Computed values

Within HSE06 hybrid DFT, Ga replacing Sn (Ga_{Sn}) in HfSnO4 [P-421m, tetragonal] (1 out of 4) is found to have a calculated widest DOS gap near the Fermi level EF of 3.809 eV, a calculated electronic gap between occupied and empty levels of 0.502 eV and a maximum atom-resolved spin moment of 0.342 μB.
The (10-10) surface of Mg3RhPt2 [P-3m1] (11.4 Å film) was studied in DFT (PBEsol), where its electronic DOS in a window of about ±0.2 eV centered on the Fermi energy equals 0.405 states/eV per atom.
Within r2SCAN meta-GGA, the (001) face of MgIrO4 [P21/c, monoclinic] (d_slab = 7.5 Å) is found to have an electronic DOS in a window of about ±0.2 eV centered on the Fermi energy of 0.680 states/eV per atom.
The (110) face of CoPt2Ni [Pmm2, orthorhombic] (d_slab = 4.3 Å) was studied in PET-OMat-S (machine-learned potential), where its γ_surf equals 1.66 J m⁻².
Experimentally, Ni3Al (Pm-3m) has an ordered moment of 0.075 μB (cubic Cu3Au type (L1_2), for Ni, magnetisation). gamma′-Ni3Al was studied in DFT-LDA, where its electronic DOS in a window of about ±0.4 eV centered on the Fermi energy equals 1.069 states/eV per atom, its spin polarization near the Fermi level equals -14.16 % and its maximum atom-resolved spin moment equals 0.165 μB.
La8P3NS3 [R-3m, rhombohedral] was studied in GAM, where its electronic DOS in a window of about ±0.4 eV centered on the Fermi energy equals 1.096 states/eV per atom.
Al replacing Si (Al_{Si}) in MgNiSi [I4/mmm, tetragonal] (1 out of 10) was studied in DFT (PBEsol), where its substitution energy E_sub equals 0.64 eV.
K replacing Sr (K_{Sr}) (site 3 of 3) in SrSiO3 [P-1, triclinic] (1 out of 6) was studied in DFT-LDA, where its calculated widest DOS gap near the Fermi level EF equals 4.449 eV and its calculated electronic gap between occupied and empty levels equals 0.000 eV.
Neutral Pd on the Pt site (Pd_{Pt}) in Mg2PtPd [Cmmm, orthorhombic] (32-atom supercell, referenced to the pure elements) was studied in DFT (PBEsol), where its ΔEf equals 0.26 eV.
Within r2SCAN meta-GGA, a neutral O vacancy (next to 2 Cr and 1 Zr) in ZrTaCr2O8 [Cmmm] (24-atom cell) is found to have an average nearest-neighbor outward relaxation at the defect site of 0.303 Å and a largest displacement magnitude among host-lattice atoms of 0.486 Å.
Within HSE06+D3(BJ), K replacing Mo (K_{Mo}) in 2H-MoS2 [P63/mmc, hexagonal] (1 out of 8) is found to have a calculated electronic gap between occupied and empty levels of 0.000 eV.
Within DFT (PBEsol), CaCo2B2N [I4/mmm, tetragonal] is found to have a volume of 10.1 A^3/atom.